{"compound": "CoNiSi", "space_group": "Pnma, No. 62", "system": "pressurized to 5 GPa", "measured": "CoNiSi (Pnma): a = 4.964 Å (powder, Guinier X-ray diffraction, on the paper's own axes)", "method": "r2SCAN", "lattice constant a [Å]": 4.880, "lattice constant b [Å]": 3.633, "lattice constant c [Å]": 6.946, "density [g/cm³]": 7.859, "mean distance to the nearest neighbour [Å]": 2.272, "shortest distance from Co to its first shell of neighbours [Å]": 2.282}
{"compound": "VFeGa", "space_group": "I4mm, No. 107", "method": "r2SCAN", "lattice constant a [Å]": 2.848, "lattice constant c [Å]": 9.058, "density [g/cm³]": 7.979, "mean distance to the nearest neighbour [Å]": 2.441}
{"compound": "Ti2WAl", "space_group": "P4/mmm", "method": "r2SCAN", "lattice constant a [Å]": 3.253, "lattice constant c [Å]": 6.097, "density [g/cm³]": 7.891, "mean distance to the nearest neighbour [Å]": 2.739}
{"compound": "C16H14IN3O2", "space_group": "P1, No. 1", "measured": "a = 4.119, b = 7.3, c = 13.126 Å (293 K, X-ray diffraction, on the paper's own axes)", "method": "r2SCAN+D3(BJ)", "lattice constant a [Å]": 4.020, "lattice constant b [Å]": 7.231, "lattice constant c [Å]": 12.89, "density [g/cm³]": 1.813, "mean distance to the nearest neighbour [Å]": 1.193}
{"compound": "C3H3BrN2O3", "space_group": "P21/m, No. 11", "system": "(001) biaxial strain, ε = -1%", "method": "HSE06+D3", "lattice constant a [Å]": 6.763, "lattice constant b [Å]": 6.327, "lattice constant c [Å]": 7.061, "density [g/cm³]": 2.235, "mean distance to the nearest neighbour [Å]": 1.270, "shortest distance from N to its first shell of neighbours [Å]": 1.221}
{"compound": "Nb3SnC", "space_group": "Cmcm, No. 63", "method": "r2SCAN", "lattice constant a [Å]": 3.307, "lattice constant b [Å]": 11.44, "lattice constant c [Å]": 8.623, "density [g/cm³]": 8.337, "mean distance to the nearest neighbour [Å]": 2.331, "shortest distance from Nb to its first shell of neighbours [Å]": 2.189}
{"compound": "Cu7Si2", "space_group": "P-3m1, No. 164", "method": "PBEsol", "lattice constant a [Å]": 4.027, "lattice constant c [Å]": 7.432, "density [g/cm³]": 7.971, "mean distance to the nearest neighbour [Å]": 2.428}
{"compound": "ZrSe3", "space_group": "P21/m, No. 11", "system": "+0.8% strain applied along the [001] axis", "measured": "ZrSe3 (P21/m): a = 5.411, b = 3.749, c = 9.44 Å (on the paper's own axes)", "method": "HSE06+D3", "lattice constant a [Å]": 5.399, "lattice constant b [Å]": 3.746, "lattice constant c [Å]": 9.719, "density [g/cm³]": 5.596, "mean distance to the nearest neighbour [Å]": 2.529, "shortest distance from Zr to its first shell of neighbours [Å]": 2.724}
{"compound": "CoCuInSb", "space_group": "P2/m, No. 10", "system": "+1.6% strain applied along the [010] axis", "method": "r2SCAN", "lattice constant a [Å]": 5.016, "lattice constant b [Å]": 4.030, "lattice constant c [Å]": 7.007, "density [g/cm³]": 8.424, "mean distance to the nearest neighbour [Å]": 2.553, "shortest distance from Cu to its first shell of neighbours [Å]": 2.508}
{"compound": "Ag2InNiF8", "space_group": "P2/m, No. 10", "method": "rev-vdW-DF2", "lattice constant a [Å]": 5.181, "lattice constant b [Å]": 6.466, "lattice constant c [Å]": 5.198, "density [g/cm³]": 5.162, "mean distance to the nearest neighbour [Å]": 2.035, "β of the conventional cell [°]": 91.27}
{"compound": "La2Cu6Al", "space_group": "P-3m1, No. 164", "method": "r2SCAN", "lattice constant a [Å]": 5.526, "lattice constant c [Å]": 5.924, "density [g/cm³]": 7.272, "mean distance to the nearest neighbour [Å]": 2.619}
{"compound": "stannite Cu2HgSiTe4", "space_group": "I-42m", "system": "at 1 GPa", "measured": "Cu2HgSiTe4 (tetragonal, I-42m) at ambient pressure: a = 6.092, c = 11.831 Å, density 6.5416 g/cm³ (calculated from X-ray cell)", "method": "HSE06", "lattice constant a [Å]": 6.116, "lattice constant c [Å]": 11.84, "density [g/cm³]": 6.496, "mean distance to the nearest neighbour [Å]": 2.577, "shortest distance from Te to its first shell of neighbours [Å]": 2.528, "longest distance from Te to its first shell of neighbours [Å]": 2.830}
{"compound": "Ge6Si5C5", "space_group": "Cm, No. 8", "method": "PBEsol", "lattice constant a [Å]": 13.67, "lattice constant b [Å]": 3.091, "lattice constant c [Å]": 12.74, "density [g/cm³]": 4.540, "mean distance to the nearest neighbour [Å]": 1.945, "β of the conventional cell [°]": 120.1}
{"compound": "PtNO2F6", "space_group": "Cmmm, No. 65", "method": "r2SCAN+D3(BJ)", "lattice constant a [Å]": 6.538, "lattice constant b [Å]": 6.876, "lattice constant c [Å]": 5.538, "density [g/cm³]": 4.736, "mean distance to the nearest neighbour [Å]": 1.672}
{"compound": "Sc4InB2N7", "space_group": "R-3m", "system": "at 4.5 GPa", "method": "r2SCAN", "lattice constant a [Å]": 3.042, "lattice constant c [Å]": 51.38, "density [g/cm³]": 5.012, "mean distance to the nearest neighbour [Å]": 2.117, "mean distance from the B site to its 6 nearest neighbours [Å]": 2.009}
{"compound": "scheelite SrWO4", "space_group": "I41/a", "measured": "a = 5.405, c = 11.9 Å (tetragonal), density 6.354 g/cm³ (scheelite)", "method": "HSE06", "lattice constant a [Å]": 5.457, "lattice constant c [Å]": 12.01, "density [g/cm³]": 6.231, "mean distance to the nearest neighbour [Å]": 1.920, "shortest distance from O to its first shell of neighbours [Å]": 1.785, "longest distance from O to its first shell of neighbours [Å]": 1.785}
{"compound": "YbFeIn5", "space_group": "P4/mmm, No. 123", "method": "r2SCAN", "remark": "not the ground state", "lattice constant a [Å]": 4.631, "lattice constant c [Å]": 7.492, "density [g/cm³]": 8.300, "mean distance to the nearest neighbour [Å]": 2.893}
{"compound": "C5H7N11O6", "space_group": "P-1, No. 2", "system": "pressurized to 1 GPa", "measured": "C5H7N11O6 (P-1): a = 6.843, b = 7.191, c = 12.012 Å (single crystal, 150 K, single-crystal X-ray diffraction, on the paper's own axes)", "method": "r2SCAN+D3(BJ)", "lattice constant a [Å]": 6.572, "lattice constant b [Å]": 7.072, "lattice constant c [Å]": 11.79, "density [g/cm³]": 1.969, "mean distance to the nearest neighbour [Å]": 1.173, "shortest distance from O to its first shell of neighbours [Å]": 1.220}
{"compound": "Ag2SnSiTe4", "space_group": "P1, No. 1", "system": "+1.5% strain applied along the [010] axis", "method": "PBEsol", "lattice constant a [Å]": 6.867, "lattice constant b [Å]": 7.138, "lattice constant c [Å]": 9.815, "density [g/cm³]": 6.037, "mean distance to the nearest neighbour [Å]": 2.627, "shortest distance from Te to its first shell of neighbours [Å]": 2.478}
{"compound": "Zr2FeIr2CoAl2", "space_group": "P-4m2, No. 115", "system": "+0.5% strain applied along the [001] axis", "method": "PBEsol", "lattice constant a [Å]": 4.346, "lattice constant c [Å]": 6.204, "density [g/cm³]": 10.42, "mean distance to the nearest neighbour [Å]": 2.669, "shortest distance from Fe to its first shell of neighbours [Å]": 2.668, "longest distance from Fe to its first shell of neighbours [Å]": 2.668}
{"compound": "Fe6BSi2", "space_group": "P-62m, No. 189", "system": "(0001) biaxial strain, ε = +1.5%", "method": "r2SCAN", "lattice constant a [Å]": 6.246, "lattice constant c [Å]": 2.887, "density [g/cm³]": 6.844, "mean distance to the nearest neighbour [Å]": 2.265, "shortest distance from Fe to its first shell of neighbours [Å]": 2.095, "longest distance from Fe to its first shell of neighbours [Å]": 2.887}
{"compound": "La2BiAs", "space_group": "P4/mmm, No. 123", "system": "pressurized to 0.5 GPa", "method": "r2SCAN", "lattice constant a [Å]": 4.540, "lattice constant c [Å]": 6.426, "density [g/cm³]": 7.041, "mean distance to the nearest neighbour [Å]": 3.211, "shortest distance from As to its first shell of neighbours [Å]": 3.211, "longest distance from As to its first shell of neighbours [Å]": 3.213}
{"compound": "HfTiSe2Te2", "space_group": "Cm, No. 8", "method": "r2SCAN+D3(BJ)", "lattice constant a [Å]": 14.35, "lattice constant b [Å]": 3.759, "lattice constant c [Å]": 6.528, "density [g/cm³]": 6.672, "mean distance to the nearest neighbour [Å]": 2.655, "β of the conventional cell [°]": 115.3}
{"compound": "Ti3Si4C7", "space_group": "R3m", "method": "r2SCAN", "lattice constant a [Å]": 3.165, "lattice constant c [Å]": 55.66, "density [g/cm³]": 3.507, "mean distance to the nearest neighbour [Å]": 1.927, "shortest distance from C to its first shell of neighbours [Å]": 1.883, "longest distance from C to its first shell of neighbours [Å]": 2.086}